Computed values

Task: estimate the AM05 result for Ag$_2$Mg$_2$CS in P4mm, #99.
Answer: mean atomic volume 17.6 Å³ per atom

Task: estimate the SevenNet-l3i5+D3(BJ) (machine-learned potential) result for ordered Hg$_{0.25}$Zn$_{0.75}$Te in P3m1, #156.
Answer: single-crystal elastic constant C44 12.78 GPa, Poisson's ratio (Hill) 0.355, speed of sound (longitudinal, polycrystalline) 3.228 km/s, transverse elastic wave velocity in the polycrystal 1.531 km/s and Debye temperature from elastic constants 165.2 K

Q: What does DFT (PBE) give for RuCoPdNi in Pmmm, #47 (-1.5% biaxial strain in the (001) plane)?
A: The longest Ni–X distance (X = first-shell neighbor) is 2.710 Å and the out-of-plane strain ε$_⊥$ for the (001) orientation is 1.449 %.

Task: estimate the DFT-LDA result for Ag2In3 in C2/m (remark: doubtful: the k-mesh, or the interpolation on it, may be too coarse).
Answer: density of states N(E) averaged over approximately E$_F$ ± 0.2 eV 0.353 states/eV per atom

Q: What does RPBE give for cubic perovskite TlNiF$_3$ in Pm$\bar{3}$m, #221?
A: The mean atomic volume is 14.8 Å³ per atom.

Q: What does DFT (PBE) give for SiGe5N8 in Pm (+3% biaxial strain in the (001) plane)?
A: The theoretical band gap is 1.67 eV.

Task: estimate the r2SCAN meta-GGA result for ordered HgS$_{0.5}$Te$_{0.5}$ in Cm, #8 (on the lattice of Cd2STe).
Answer: avg. NN distance r$_{NN}$ 2.620 Å and mean bond length between the Hg site and its 4 nearest neighbours 2.701 Å

Q: What does PET-MAD-S 1.6 (machine-learned potential) give for CsSnBrCl2 in P4/mmm?
A: The bulk modulus is 24 GPa.

Task: estimate the PET-OMAD-S (machine-learned potential) result for WSnO$_4$ in P4/mmm, #123 (-1.2% biaxial strain in the (110) plane).
Answer: mean atomic volume 10.3 Å³ per atom
As measured, unstrained WSnO4 (Pnna) has a volume of 13.65 Å³/atom (diffraction).

Task: estimate the DFT (PBEsol) result for K$_2$HgAs in P6$_3$/mmc, #194 (+2% biaxial strain in the (10-10) plane).
Answer: density of states N(E) averaged over approximately E$_F$ ± 0.2 eV 0.663 states/eV per atom, E(ε) − E(0) 1.379 meV/atom and average in-plane stress (σ$_{xx}$ + σ$_{yy}$)/2 (tensile > 0) 0.413 GPa

Q: What does DFT (PBE) give for ordered NaMnAs$_{0.5}$Sb$_{0.5}$ in P4mm, #99 (+2.4% uniaxial strain along [110], other dimensions held)?
A: The largest local magnetic moment (spin contribution) is 4.062 Bohr magnetons.

Q: What does PET-OMat-S+D3(BJ) (machine-learned potential) give for ordered Sb$_{0.5}$As$_{2.5}$Ga$_2$ in I$\bar{4}$, #82 (remark: without LO-TO splitting)?
A: The highest optical phonon frequency at Γ is 249 cm^-1.

Q: What does RPBE give for PtNiGe$_2$ in Pmc2$_1$, #26 (+1% uniaxial strain along [100])?
A: The density of states N(E) averaged over approximately E$_F$ ± 0.2 eV is 0.284 states/eV per atom.

Task: estimate the rev-vdW-DF2 result for SbCoO$_2$S in Pmm2, #25 (remark: not the ground state).
Answer: net magnetization 0.46 Bohr magnetons per atom

Q: What does DFT (PBE) give for ordered W$_{0.5}$Mo$_{0.5}$Co$_3$ in P$\bar{6}$m2, #187 (+2% uniaxial strain along [11-20])?
A: The lattice parameter a is 5.104 Å, the lattice parameter c is 4.071 Å, the ρ is 11.31 g/cm^3, the avg. NN distance r$_{NN}$ is 2.498 Å, the minimum distance from Co to its nearest neighbors is 2.477 Å and the longest Co–X distance (X = first-shell neighbor) is 2.689 Å.

Task: estimate the WC result for ordered Si$_{0.5}$Ge$_{0.5}$ in P6$_3$/mmc, #194.
Answer: density of states N(E) averaged over approximately E$_F$ ± 0.2 eV 0.367 states/eV per atom and average Fermi velocity 11.02 10⁵ m/s

Q: What does DFT-LDA give for tetragonal zircon BiVO$_4$ (-2.4% uniaxial strain along [110])?
A: The electron effective mass is 1.07 m₀.

Q: What does DFT (PBE) give for BaZrAu$_4$Al$_4$ in P4mm, #99 (at 8 GPa)?
A: The ΔV/V is -7.484 %.

Task: estimate the HSE06@PBE result for monoclinic InGaO3 in C2/m.
Answer: theoretical band gap 3.37 eV
When it is measured, the band gap is 3.3 eV (β-Ga2O3 type, approximate).

Q: What does DFT (PBE) give for AuTe2Cl in Cmcm (+1% uniaxial strain along [100])?
A: The mean atomic volume is 28.4 Å³ per atom.
In the lab, unstrained AuTe2Cl (Cmcm) shows a volume of 26.16 Å³/atom (diffraction).

Task: estimate the DFT-LDA result for TiInO$_3$ in R3c, #161.
Answer: density of states N(E) averaged over approximately E$_F$ ± 0.2 eV 0.543 states/eV per atom

Q: What does DFT (PBE) give for PdNi6Cu2Sn3 in P-3m1 (at 4.5 GPa)?
A: The density of states N(E) averaged over approximately E$_F$ ± 0.4 eV is 0.576 states/eV per atom.

Q: What does AM05 give for fluorite-type Al$_2$Cu (started as I4/mmm)?
A: The density of states N(E) averaged over approximately E$_F$ ± 0.2 eV is 0.279 states/eV per atom, the average Fermi velocity is 11.56 10⁵ m/s and the ΔE relative to Fm$\bar{3}$m is -0.76 meV/atom.

Q: What does DFT (PBEsol) give for SnSi11 in C222 (+1.6% biaxial strain in the (001) plane)?
A: The mean atomic volume is 16.4 Å³ per atom.